Simulation summary

trigonal InBPAs (space group P3m1, #156), -1.6% biaxial strain parallel to (10-10) by PBEsol -> atomic volume 18.7 Å^3/atom
tetragonal Cd<sub>2</sub>ZrSnO<sub>6</sub> (space group P4/mmm, #123) by MACE-MPA-0 (machine-learned potential) -> atomic volume 13.7 Å^3/atom
cubic Ta<sub>4</sub>AlTe<sub>4</sub>Se<sub>4</sub> (space group F-43m, #216) by r2SCAN -> atomic volume 25.4 Å^3/atom
wurtzite AlN by CHGNet 0.3.0+D3(BJ) (machine-learned potential) -> atomic volume 10.4 Å^3/atom [measured: volume = 10.43 Å³/atom (diffraction)]
L10 PdMn (space group P4/mmm) by PBEsol (remark: not the ground state) -> atomic volume 14.6 Å^3/atom [measured: volume = 14.84 Å³/atom (diffraction)]
GaIn4As5 (space group Imm2), at 0.5 GPa by MS2 -> atomic volume 26.9 Å^3/atom
hexagonal WTaTe<sub>4</sub> (space group P-6m2, #187), -1.5% biaxial strain parallel to (0001) by rev-vdW-DF2 -> atomic volume 25.6 Å^3/atom
orthorhombic NbTaSi<sub>4</sub> (space group F222, #22) by LDA -> atomic volume 14.2 Å^3/atom
Sn3CuO4 (space group P4mm) by vdW-DF-cx -> atomic volume 16.2 Å^3/atom
T-La<sub>2</sub>CuO<sub>4</sub> (space group I4/mmm, #139) by LDA -> atomic volume 13.6 Å^3/atom [measured: La2CuO4 (Cmce): volume = 13.63 Å³/atom (diffraction)]
MgLa2TiO6 (space group P4/mmm) by r2SCAN -> atomic volume 12.0 Å^3/atom [measured: MgLa2TiO6 (P21/c): volume = 12.10 Å³/atom (diffraction)]
rhombohedral Zn<sub>2</sub>STe (space group R3m, #160) by Stillinger-Weber (force field) -> atomic volume 24.3 Å^3/atom
orthorhombic GeSiO<sub>4</sub> (space group Cmmm, #65), P = 8 GPa by PBE -> atomic volume 8.6 Å^3/atom
monoclinic VCrSi<sub>4</sub> (space group P2, #3) by PBE -> atomic volume 12.3 Å^3/atom
Ti2NbW3Al10 (space group P4mm), +1.5% biaxial strain in the (110) plane by PET-OMAD-S (machine-learned potential) -> atomic volume 15.6 Å^3/atom
tetragonal HfZr<sub>2</sub>O<sub>6</sub> (space group I4/mmm, #139), P = 3 GPa by MACE-MPA-0+D3(BJ) (machine-learned potential) -> atomic volume 10.9 Å^3/atom
trigonal GeSSe (space group P3m1, #156) by LDA -> atomic volume 20.2 Å^3/atom
alpha-Sc by PET-OMat-S (machine-learned potential) -> atomic volume 24.7 Å^3/atom [measured: volume = 24.97 Å³/atom (diffraction)]
cubic K<sub>2</sub>BiSbO<sub>6</sub> (space group Fm-3m, #225), P = 9 GPa by MACE-MPA-0 (machine-learned potential) -> atomic volume 13.5 Å^3/atom
Ge7Si (space group C2/m), -0.5% biaxial strain in the (001) plane by Tersoff (force field) -> atomic volume 22.1 Å^3/atom
tetragonal BaSnNb<sub>2</sub>O<sub>6</sub> (space group P4/mmm, #123), P = 10 GPa by CHGNet 0.3.0 (machine-learned potential) -> atomic volume 13.4 Å^3/atom
orthorhombic HFeS<sub>2</sub> (space group Cmcm, #63), P = 6 GPa by CHGNet 0.3.0 (machine-learned potential) -> atomic volume 13.0 Å^3/atom
trigonal YCuTe<sub>2</sub> (space group P3m1, #156), -1.2% biaxial strain parallel to (10-10) by LDA -> atomic volume 26.2 Å^3/atom
La2YLuO6 (space group Pm) by SevenNet-0 (machine-learned potential) -> atomic volume 14.9 Å^3/atom
Ga3AlO6 (space group Cm), at 7.5 GPa by GFN1-xTB (tight binding) -> atomic volume 10.5 Å^3/atom
α-GeTe (space group R3m) by PET-OMat-S (machine-learned potential) -> atomic volume 28.3 Å^3/atom [measured: GeTe (Fm-3m): volume = 26.81 Å³/atom (diffraction)]
hexagonal Co<sub>2</sub>InFeO<sub>5</sub> (space group P6<sub>3</sub>/mmc, #194) by PBE+U -> atomic volume 12.4 Å^3/atom
cubic HfZrW<sub>4</sub> (space group F-43m, #216), +3% biaxial strain parallel to (001) by PBE -> atomic volume 19.1 Å^3/atom
Pb2TiMoO6 (space group P4/mmm) by PBEsol -> atomic volume 12.3 Å^3/atom
orthorhombic ScGaN<sub>2</sub> (space group Imma, #74) by PBEsol -> atomic volume 10.4 Å^3/atom
HfZrNbN3 (space group P3m1), +4.5% uniaxial strain along [0001] by PET-OMAD-S (machine-learned potential) -> atomic volume 11.3 Å^3/atom
Ge2Si3O10 (space group C2), +1% biaxial strain in the (001) plane by MACE-MPA-0 (machine-learned potential) -> atomic volume 22.6 Å^3/atom